Computed values

| crystal | space group | system | theory | remark | result | measured |
|---|---|---|---|---|---|---|
| D0a Ni3Nb | - | - | HSE06 hybrid DFT | - | lowest optical-branch frequency at the BZ center (negative for an imaginary mode) 137.4 cm-1 | - |
| NiNb5 | No. 65 | +1% biaxial strain in the (001) plane | DFT (PBEsol) | - | lowest optical-branch frequency at the BZ center (negative for an imaginary mode) 99.70 cm-1 | - |
| delafossite CuInO2 | R-3m | - | HISS | - | lowest optical-branch frequency at the BZ center (negative for an imaginary mode) 128.6 cm-1 | - |
| NbTiSiGe | No. 25 | - | DFT (PBEsol) | - | lowest optical-branch frequency at the BZ center (negative for an imaginary mode) 32.04 cm-1 | - |
| WTi4 | No. 87 | - | SevenNet-l3i5 (machine-learned potential) | - | lowest optical-branch frequency at the BZ center (negative for an imaginary mode) 95.41 cm-1 | - |
| SrBaRb2Sb2 | No. 115 | - | r2SCAN meta-GGA | - | lowest optical-branch frequency at the BZ center (negative for an imaginary mode) 49.62 cm-1; average high-frequency dielectric constant 5.496; direction-averaged n(0) 2.344 | - |
| wurtzite aluminum antimonide | No. 186 | -2.25% biaxial strain in the (0001) plane | r2SCAN meta-GGA | - | lowest optical-branch frequency at the BZ center (negative for an imaginary mode) 50.11 cm-1; directionally averaged lattice thermal conductivity κ_L at 300 K 47.23 W m-1 K-1; 300 K lattice thermal conductivity (LTC) transverse to the c axis 46.86 W m-1 K-1; lattice thermal conductivity κ_L along c at 300 K 47.98 W m-1 K-1; mean phonon thermal conductivity κ_ph at 300 K, excluding phonon-isotope scattering 48.55 W m-1 K-1 | AlSb (F-43m): thermal conductivity 60 W/(m K) (298 K, undoped); unstrained AlSb (F-43m): thermal conductivity 56 W/(m K) (300 K); unstrained AlSb (zincblende, F-43m): thermal conductivity 0.56 W/(cm K) (300 K) |
| CrV5 | No. 123 | - | PET-OMat-S (machine-learned potential) | - | lowest optical-branch frequency at the BZ center (negative for an imaginary mode) 46.53 cm-1 | - |
| Ga3PSb2 | No. 119 | at 1.5 GPa | DFT (PBEsol) | - | lowest optical-branch frequency at the BZ center (negative for an imaginary mode) 44.95 cm-1; directionally averaged lattice thermal conductivity κ_L at 300 K 16.43 W m-1 K-1; 300 K lattice thermal conductivity (LTC) transverse to the c axis 17.91 W m-1 K-1; mean phonon thermal conductivity κ_ph at 300 K, excluding phonon-isotope scattering 16.76 W m-1 K-1 | - |
| titanium monoselenide | No. 194 | +1% uniaxial strain along [0001] | HSE06 hybrid DFT | - | lowest optical-branch frequency at the BZ center (negative for an imaginary mode) 175.5 cm-1 | - |
| PdFe4V | No. 216 | on the lattice of NbFe4Pd | r2SCAN meta-GGA | doubtful | lowest optical-branch frequency at the BZ center (negative for an imaginary mode) 99.23 cm-1 | - |
| InCoSi | No. 11 | +3% biaxial strain in the (010) plane | PET-OMat-S (machine-learned potential) | - | lowest optical-branch frequency at the BZ center (negative for an imaginary mode) 93.05 cm-1 | - |
| AlGa2P2N | No. 119 | - | DFT (PBEsol) | - | lowest optical-branch frequency at the BZ center (negative for an imaginary mode) 107.4 cm-1 | - |
| Zn3Mg2S5 | No. 160 | - | DFT (PBEsol) | - | lowest optical-branch frequency at the BZ center (negative for an imaginary mode) 45.32 cm-1; directionally averaged lattice thermal conductivity κ_L at 300 K 14.26 W m-1 K-1; 300 K lattice thermal conductivity (LTC) transverse to the c axis 16.84 W m-1 K-1; lattice thermal conductivity κ_L along c at 300 K 9.090 W m-1 K-1; mean phonon thermal conductivity κ_ph at 300 K, excluding phonon-isotope scattering 14.93 W m-1 K-1 | - |
| In4CdP4Se | No. 160 | - | MACE-MPA-0 (machine-learned potential) | - | lowest optical-branch frequency at the BZ center (negative for an imaginary mode) 30.20 cm-1 | - |
| Zr2N2O | No. 12 | - | SevenNet-l3i5 (machine-learned potential) | - | lowest optical-branch frequency at the BZ center (negative for an imaginary mode) 114.3 cm-1 | - |